{"compound": "orthorhombic LiHS", "space_group": "Pmc2_1", "method": "HSE06@PBE", "calculated widest band gap in the vicinity of the Fermi level [eV]": 4.622, "calculated occupied-unoccupied gap [eV]": 4.622}
{"compound": "LiF", "system": "neutral F vacancy, 32-atom cell", "method": "DFT (LDA)", "calculated widest band gap in the vicinity of the Fermi level [eV]": 6.122, "calculated occupied-unoccupied gap [eV]": 1.075, "measured": "undoped LiF (Fm-3m): band gap 13.6 eV (direct)"}
{"compound": "orthorhombic Al3In3PAs5", "space_group": "Pmm2", "system": "neutral As-on-In antisite defect (site 2 of 3), 24-atom cell", "method": "hybrid DFT (HSE06)", "calculated widest band gap in the vicinity of the Fermi level [eV]": 0.716, "calculated occupied-unoccupied gap [eV]": 0.716}
{"compound": "orthorhombic FeMg3F8", "space_group": "Cmmm", "system": "neutral F vacancy (site 1 of 3), 24-atom cell", "method": "DFT-PBEsol", "remark": "doubtful", "calculated widest band gap in the vicinity of the Fermi level [eV]": 1.036}
{"compound": "tetragonal RbBr", "space_group": "P4/mmm", "system": "neutral interstitial Br, under +1% of biaxial strain in the (001) plane, 32-atom cell", "method": "HSE06@PBE", "calculated widest band gap in the vicinity of the Fermi level [eV]": 2.619, "calculated occupied-unoccupied gap [eV]": 1.209, "net spin magnetisation per cell [μB]": 1, "maximum site-projected spin moment [μB]": 0.295, "measured": "undoped RbBr (rock salt, Fm-3m): band gap 7.2 eV (mostly low-temperature values)"}
{"compound": "hexagonal Ge3Si3N8", "space_group": "P-6", "system": "O replacing N (next to 3 Ge), 12.5% O", "method": "DFT (r2SCAN)", "calculated widest band gap in the vicinity of the Fermi level [eV]": 2.752, "calculated occupied-unoccupied gap [eV]": 0.000}
{"compound": "trigonal Mo2S3Se", "space_group": "P-3m1", "method": "B3LYP", "calculated widest band gap in the vicinity of the Fermi level [eV]": 1.331, "calculated occupied-unoccupied gap [eV]": 1.331, "measured": "Mo2S3Se (alloy, P63/mmc): optical gap 1.79 eV (1 layer, photoluminescence)"}
{"compound": "orthorhombic TaPb2ScO6", "space_group": "Amm2", "method": "PBE0", "calculated widest band gap in the vicinity of the Fermi level [eV]": 4.573, "calculated occupied-unoccupied gap [eV]": 4.573}
{"compound": "2H-MoTe2", "space_group": "P6_3/mmc", "system": "under -2% of biaxial strain in the (0001) plane", "method": "DFT (LDA)", "calculated widest band gap in the vicinity of the Fermi level [eV]": 0.614, "calculated occupied-unoccupied gap [eV]": 0.614, "measured": "unstrained MoTe2 (P63/mmc): band gap 1.0 eV (single crystal, resistivity versus temperature)"}
{"compound": "hexagonal TiSi2C3", "space_group": "P6_3mc", "method": "rSCAN", "calculated widest band gap in the vicinity of the Fermi level [eV]": 1.390, "calculated occupied-unoccupied gap [eV]": 1.390}
{"compound": "wurtzite LiBr", "space_group": "P63mc", "system": "neutral Br interstitial, 36-atom cell", "method": "r2SCAN+rVV10", "calculated widest band gap in the vicinity of the Fermi level [eV]": 3.568, "calculated occupied-unoccupied gap [eV]": 0.963, "measured": "undoped LiBr (Fm-3m): optical gap 7.2 eV (lowest absorption peak)"}
{"compound": "monoclinic TaScO4", "space_group": "Pc", "method": "hybrid DFT (HSE06)", "calculated widest band gap in the vicinity of the Fermi level [eV]": 4.512, "calculated occupied-unoccupied gap [eV]": 4.512}